Computed values

[GGA-PBEsol] B-type Ho₂O₃ (remark: 4f moments left out): magnetic moment per atom = 0.00 μB/atom
[r²SCAN] TaWReRu (F-43m): magnetic moment per atom = 0.00 μB/atom
[r2SCAN+U] CaFeSiO₄ (Imma, #74): largest site-resolved magnetic moment = 3.49 Bohr magnetons, saturation magnetic polarisation Js = 0.00 T, energy by which FM order is favored over the best competing order = -8 meV per magnetic atom
[r²SCAN] NaMgBi (P4/nmm, #129): ρ = 4.91 g/cm^3, cohesion energy = 2.22 eV atom⁻¹
[r2SCAN+rVV10] Cs₂PtF₆ (P3̄m1, #164): modulus of rigidity = 15 GPa, Young's modulus = 38 GPa
[GGA-PBE] Mg2NiSn (P63/mmc): magnetic moment per atom = 0.00 μB/atom
[r²SCAN] RbAu (Pm-3m): cell volume per atom = 34.4 Å³/atom; vs experiment: volume = 34.64 Å³/atom (diffraction)
[r2SCAN+rVV10] BaSr₂Bi₂ (P3̄m1, #164): cell volume per atom = 43.8 Å³/atom
[r²SCAN] FeO(OH) (P1): calculated bandgap energy = 1.05 eV
[derived from the RPA on formation and cohesion (on PBEsol's orbitals)] hexagonal Ni₂P: RPA formation energy per P atom = -1.26 eV
[r2SCANh] Cs2HgGeO4 (C2): cell volume per atom = 19.8 Å³/atom
[r²SCAN] NaAu₂Zn₃ (P6/mmm, #191): ρ = 9.38 g/cm^3, cohesion energy = 2.32 eV atom⁻¹, total DOS at the Fermi energy = 0.36 per eV per atom
[r2SCAN+rVV10] ZrPdSb (Pnma, #62): E_f = -0.82 eV atom⁻¹
[r²SCAN] SrAlSbTe₄ (P2₁/c, #14): ρ = 5.04 g/cm^3, energy above the convex hull of competing phases = 29 meV/atom, cohesion energy = 3.25 eV atom⁻¹
[r²SCAN] Li₆Mg₇Ge₂As₄ (P3m1, #156): E_f = -0.69 eV atom⁻¹
[r²SCAN] CsCr5Te2Se6 (C2/m): ρ = 5.51 g/cm^3, energy above the convex hull of competing phases = 4 meV/atom, cohesion energy = 3.57 eV atom⁻¹
[r2SCAN+U] ZnNi2Co2O5 (Immm): cell volume per atom = 9.5 Å³/atom
[r2SCAN+rVV10] RuTcI₆ (P3̄1m, #162): magnetic moment per atom = 0.00 μB/atom
[GW (G0W0 from r2SCAN)] Hg₂SnSe₄ (I4̄, #82): calculated bandgap energy = 1.08 eV
[r2SCAN+rVV10] BaAgSb (P6₃/mmc, #194): magnetic moment per atom = 0.00 μB/atom
[G0W0 from r2SCAN (with r2SCAN's spin-orbit coupling added)] MoSi2P4 (P63/mmc): calculated direct QP gap (G₀W₀+SOC) = 1.15 eV, calculated minimum direct gap minus fundamental gap from G0W0 with spin-orbit coupling = 0.00 eV
[r²SCAN] NaSrN (P6̄2m, #189): ρ = 4.10 g/cm^3, energy above the convex hull of competing phases = 231 meV/atom, cohesion energy = 2.77 eV atom⁻¹
[r2SCAN+rVV10] K2TlBiCl6 (P21): E_f = -1.68 eV atom⁻¹
[r²SCAN] PtAuF₆ (C2/m, #12): calculated bandgap energy = 0.82 eV
[HSE] Rb₃TaS₄ (Pnma, #62): magnetic moment per atom = 0.00 μB/atom
[r²SCAN] Mg₂CrPt₃ (P4/mmm, #123): cell volume per atom = 15.2 Å³/atom
[r²SCAN] Mn₂FeTaO₆ (R3, #146): ρ = 6.63 g/cm^3, energy above the convex hull of competing phases = 37 meV/atom
[GGA-PBE] NbIrSb (F4̄3m, #216): largest site-resolved magnetic moment = 0.24 Bohr magnetons, saturation magnetic polarisation Js = 0.07 T, magnitude of the spin polarization at the Fermi level = 12 %, energy by which FM order is favored over the best competing order = 2 meV per magnetic atom
[r²SCAN] LaPdHg (P6̄2m, #189): calculated bandgap energy = 0.00 eV
[GGA-PBE] GdB₂C₂ (P4/mbm, #127): largest site-resolved magnetic moment = 6.85 Bohr magnetons, saturation magnetic polarisation Js = 0.00 T, magnitude of the spin polarization at the Fermi level = 0.0 %, energy by which FM order is favored over the best competing order = -12 meV per magnetic atom
[r²SCAN] Li₃Sc₃Ni₂Sn₃ (Imm2, #44): ρ = 5.59 g/cm^3, cohesion energy = 3.80 eV atom⁻¹, total DOS at the Fermi energy = 0.187 per eV per atom
[r2SCAN+U+rVV10] TlNiCl₃ (Pnma, #62): largest site-resolved magnetic moment = 1.68 Bohr magnetons, saturation magnetic polarisation Js = 0.00 T, energy by which FM order is favored over the best competing order = -1 meV per magnetic atom